Computed values

| Crystal | Space group | Case | lab value | Theory | Remark | Result |
|---|---|---|---|---|---|---|
| D019 Ti3Sn | - | - | - | rSCAN | - | density of states N(E) averaged over approximately EF ± 0.4 eV 1.119 states/eV per atom |
| Hf2TiN | Cmmm | - | - | DFT-PBEsol | - | mean atomic volume 16.0 A^3/atom |
| TiMoS2Te2 | P3m1 | - | - | hybrid DFT (HSE06) | doubtful: it includes the strain energy of another functional's geometry | E_f -0.79 eV atom⁻¹ |
| VAgAu | #12 | (2,2) superlattice | - | DFT (r2SCAN) | - | mean interatomic distance between gold and its 12 nearest neighbouring atoms 2.862 Å; mean interatomic distance between silver and its 12 nearest neighbouring atoms 2.867 Å |
| Zr4SiGe | #125 | (1,1) superlattice | - | DFT-PBEsol | - | density of states N(E) averaged over approximately EF ± 0.4 eV 0.573 states/eV per atom; Voigt–Reuss–Hill shear modulus 89.80 GPa; VRH Young's modulus 219.4 GPa; νH 0.222; isotropic aggregate VP 6.111 km s⁻¹; polycrystalline transverse sound velocity 3.653 km s⁻¹ |
| HgGeBiSb | #24 | (1,1) superlattice | - | BLYP | - | density of states N(E) averaged over approximately EF ± 0.4 eV 0.172 states/eV per atom |
| Cu3FeSe2S2 | Cmm2 | 1 + 1 superlattice | - | SevenNet-l3i5 (machine-learned potential) | - | Voigt–Reuss–Hill shear modulus 10.77 GPa; VRH Young's modulus 28.72 GPa; maximum zone-centre vibrational frequency of the computational cell 355.7 cm⁻¹; νH 0.333; isotropic aggregate VP 3.027 km s⁻¹; polycrystalline transverse sound velocity 1.514 km s⁻¹ |
| Li2Au2SeS | #12 | (2,2) superlattice | - | PET-OMAD-S (machine-learned potential) | - | E_f -0.61 eV atom⁻¹ |
| Mg2TiVIr2Zn2 | #115 | (1,1) superlattice | - | DFT (LDA) | - | E_f -0.35 eV atom⁻¹ |
| InBiTeSe | #166 | (2,2) superlattice | - | PET-OMAD-S+D3(BJ) (machine-learned potential) | doubtful: it relaxed to a cell whose proportions differ from the given one's by over 8% | compression modulus 44 GPa |
| PdNi2 | #164 | - | - | MGGAC | - | density of states N(E) averaged over approximately EF ± 0.4 eV 0.976 states/eV per atom; spin polarisation near the Fermi level -68.89 %; largest local spin magnetic moment μ_spin 0.850 μ_B |
| TiNbAl2 | P4/mmm | 1 + 1 superlattice | - | BEEF-vdW | - | E_f -0.37 eV atom⁻¹ |
| InSb2Se | - | freestanding sheet | - | r²SCAN+D3(BJ) | - | lattice parameter a 4.055 Å; mean nearest-neighbour distance 2.768 Å; thickness between the outermost atoms 5.259 Å |
| LuCrO4 | #141 | - | volume 12.76 Å³/atom (diffraction) | DFT (r2SCAN) | - | mean atomic volume 12.7 A^3/atom |
| HfTiGe | #127 | (1,1) superlattice | - | MS2 | doubtful: it includes the strain energy of another functional's geometry | E_f -0.66 eV atom⁻¹ |
| InHS | P-1 | - | - | r²SCAN+D3(BJ) | - | conduction-band effective mass 0.33 m0 |
| Cu2SiGeAs2Te2 | #160 | (1,1) superlattice | - | DFT-PBEsol | - | density of states N(E) averaged over approximately EF ± 0.4 eV 0.301 states/eV per atom |
| Hf2NiCu3Ga2 | #156 | - | - | PET-OMat-S (machine-learned potential) | - | mean atomic volume 15.0 A^3/atom |
| TiRh4ZnCdAl | P4/mmm | 3 + 3 superlattice | - | DFT-PBEsol | - | mean atomic volume 14.1 A^3/atom |
| LaPdGa2Ge | Imm2 | - | - | DFT (r2SCAN) | - | density of states N(E) averaged over approximately EF ± 0.4 eV 0.251 states/eV per atom |
| CoAg2NiAl4 | #47 | - | - | MACE-MPA-0 (machine-learned potential) | - | E_f -0.33 eV atom⁻¹ |
| triiron nitride | #182 | - | volume 10.58 Å³/atom (diffraction) | DFT-PBEsol | - | mean atomic volume 9.7 A^3/atom |
| Sr2CaIn2Sb4 | C2/m | - | - | DFT-PBEsol | - | density of states N(E) averaged over approximately EF ± 0.4 eV 0.254 states/eV per atom |
| ZrVCN | #51 | - | - | DFT (r2SCAN) | - | density 6.478 g/cc; mean nearest-neighbour distance 2.168 Å; lattice parameter a 5.286 Å; b 3.032 Å; unit-cell parameter c 5.379 Å; mean interatomic distance between vanadium and its 6 nearest neighbouring atoms 2.212 Å |